tetragonal Zr2SiP3 (space group P-4m2) by DFT (r2SCAN) -> V/N 16.9 A^3/atom
tetragonal Ga2CS (space group I-42d) by OFR2 -> directionally averaged hole effective mass (harmonic mean) 0.326 m0
CrB-type manganese monoboride by SCAN+rVV10 -> total magnetic moment per atom 1.02 Bohr magnetons per atom [experimental value: saturation moment per atom 0.77 μB (10 K, vibrating-sample magnetometry)]
IrAgCu6 (space group P4/mmm) by DFT (PBEsol) (remark: without LO-TO splitting) -> ω_max(Γ) 240 cm^-1
Hf3Zn2Ga (space group P4/mmm) by DFT (PBEsol) -> (ρλ)_c 24.46 10⁻¹⁶ Ω m²
triclinic Ga2Ni8NbTi (space group P-1) by r2SCAN+rVV10 (remark: doubtful: the average over energy may be far from the value at the Fermi level itself, and can even change the other way) -> density of electronic states g(E) within roughly 0.4 eV on either side of the Fermi level 0.641 states/eV per atom
Sr2PdAg (space group P4/mmm) by DFT-LDA -> formation energy -0.38 eV per atom
wurtzite indium(III) antimonide by PET-OMAD-S (machine-learned potential) -> V/N 34.6 A^3/atom [experimental value: InSb (F-43m): volume 33.98 Å³/atom (diffraction)]
tetragonal Al5HfTaTi (space group P4/mmm) by DFT (PBEsol) -> bulk modulus B0 123 GPa
orthorhombic RhCuIr2Ba2B4 (space group C222) by DFT (PBEsol) (remark: without LO-TO splitting) -> ω_max(Γ) 643 cm^-1
Fe3CoS4 (space group I-42m) by PBEsol+SOC (remark: doubtful: it includes the strain energy of another functional's geometry) -> mixing energy relative to FeS and CoS in the P4/nmm structure -37.12 meV/atom
hexagonal ordered Zn0.75Mg0.25 (space group P6_3/mmc), same cell size and shape as Zn3Al by r2SCAN+SOC -> density of electronic states g(E) within roughly 0.2 eV on either side of the Fermi level 0.282 states/eV per atom
ZrSnTaSe4Te2 (space group Cm) by DFT (PBEsol) -> calculated density 6.728 g/cm^3, average nearest-neighbor distance 2.663 Å, unit-cell parameter a 14.08 Å, lattice constant b 3.664 Å, unit-cell parameter c 9.602 Å, β (conventional cell) 106.5 degrees
tetragonal CuNiAgTa (space group I-4m2), same cell size and shape as TaRhNiCu by DFT (r2SCAN) -> total magnetic moment per atom 0.16 Bohr magnetons per atom
orthorhombic cobalt disilicide (space group Cmce) by DFT (PBEsol) -> formation energy -0.56 eV per atom [experimental value: CoSi2 (Fm-3m): formation enthalpy -103 kJ/mol]
Ge2TeS2 (space group Cc) by PET-MAD-S 1.6 (machine-learned potential) -> V/N 35.5 A^3/atom
MgSc2Ag (space group Fm-3m) by DFT (r2SCAN) -> electron-phonon coupling parameter 0.428, electronic mean free path ℓ at 300 K 4.172 nm
cubic potassium hexafluoroniobate (space group Fm-3m) by PET-MAD-S 1.6 (machine-learned potential) -> formation energy -3.40 eV per atom
cubic InPd2Mn (space group Fm-3m), external pressure of 2.5 GPa by DFT-LDA -> total magnetic moment per atom 1.00 Bohr magnetons per atom
monoclinic PtCaAs2O8 (space group C2/m) by optB86b-vdW -> V/N 13.0 A^3/atom
Ti2MoSn (space group Ama2) by DFT (r2SCAN) -> formation energy -0.27 eV per atom
tetragonal Cd2Cs2F4BrCl (space group I4mm) by DFT (PBEsol) -> Hill shear modulus 8.69 GPa, Young's modulus (Voigt–Reuss–Hill average) 23.97 GPa, elastic stiffness coefficient c11 54.58 GPa, elastic stiffness coefficient c12 24.55 GPa, elastic stiffness coefficient c13 25.62 GPa
cubic SnAu4In3 (space group Im-3m), same cell size and shape as Mg3Au4Sn by hybrid DFT (HSE06) -> calculated E_gap 0.00 eV
CaRuPb2O6 (space group R-3) by DFT (r2SCAN) -> total magnetic moment per atom 0.20 Bohr magnetons per atom